- cubic LiGa₂Ge [Fm-3m]: DFT (PBEsol) enthalpy of formation -0.04 eV/atom
- rock-salt lead(II) selenide, -2.4% biaxial strain in the (001) plane: DFT (PBEsol) ρ 8.772 g cm⁻³, average nearest-neighbour interatomic distance 2.976 Å, minimum first-shell distance around Pb 2.976 Å, longest center-to-vertex distance in the Pb coordination polyhedron 3.059 Å, ε_⊥ (normal to the (001) plane) 0.338 % [lab value: unstrained PbSe (Fm-3m): density = 8.3 g/cm³]
- epsilon-zirconium(II) hydride [I4/mmm], at 16 GPa: DFT (PBEsol) in-plane ρλ product 19.22 10⁻¹⁶ Ω m², product of resistivity and electron mean free path along the c direction 17.20 10⁻¹⁶ Ω m²
- molybdenum, at 2.5 GPa: spline MEAM (force field) atomic volume 15.7 Å³ per atom [lab value: Mo (Im-3m) at ambient pressure: volume = 15.58 Å³/atom (diffraction)]
- CaF2-type platinum dialuminide, +0.8% biaxial strain in the (110) plane: DFT (PBEsol) electron-phonon resistivity at 300 K 6.9 μΩ-cm
- NbVMo [I4mm]: DFT (PBEsol) ρ 8.737 g cm⁻³, average nearest-neighbour interatomic distance 2.667 Å, lattice parameter along the a axis 3.111 Å, cell parameter along the c axis 9.421 Å, mean bond length between the V site and its 8 nearest neighbours 2.686 Å
- tetragonal In₂PAs [P-4m2]: PET-OMAD-S (machine-learned potential) atomic volume 26.8 Å³ per atom
- Rh3Ag [P4/mmm]: DFT (r2SCAN) DOS near E_F (about ±0.2 eV) 0.980 states/eV per atom, average Fermi velocity 4.085 10⁵ m/s, G_H 96.55 GPa, Hill-averaged Young's modulus 250.6 GPa, elastic modulus C11 381.9 GPa, elastic modulus C12 104.7 GPa
- cubic boron nitride [F-43m], +1.5% uniaxial strain along [110]: GW (G0W0@PBE) calculated band gap 5.82 eV [lab value: unstrained BN (cubic, F-43m): band gap = 6.0 eV]
- CdAlInSe4 [I-4]: DFT (PBEsol) atomic volume 26.5 Å³ per atom
- cubic PtCu₃ [Pm-3m], +0.75% biaxial strain in the (111) plane: SevenNet-l3i5 (machine-learned potential) lowest q = 0 optical phonon frequency ν_opt (minus sign if imaginary) 120.6 cm-1
- tetragonal Ge₂Sn [I4₁/amd]: DFT (PBEsol) DOS near E_F (about ±0.2 eV) 0.085 states/eV per atom, G_H 33.09 GPa, Hill-averaged Young's modulus 82.91 GPa, elastic modulus C11 102.4 GPa, elastic modulus C12 24.80 GPa, elastic modulus C13 40.01 GPa
- trigonal PtNiAl₃ [P3m1]: DFT (PBEsol) lattice parameter along the a axis 4.113 Å, cell parameter along the c axis 5.029 Å, ρ 7.542 g cm⁻³, average nearest-neighbour interatomic distance 2.469 Å
- cubic Na₂ZnGe [F-43m]: PET-OMat-S (machine-learned potential) (remark: without LO-TO splitting) ω_max(Γ) 201 cm-1
- tetragonal WRuN [P4/nmm]: DFT (r2SCAN) ρ 14.39 g cm⁻³, average nearest-neighbour interatomic distance 2.302 Å, lattice parameter along the a axis 2.815 Å, cell parameter along the c axis 8.708 Å, mean bond length between the W site and its 5 nearest neighbours 2.137 Å
- rhombohedral Nb₃W₃Al₂ [R32]: PET-OMAD-S (machine-learned potential) atomic volume 16.1 Å³ per atom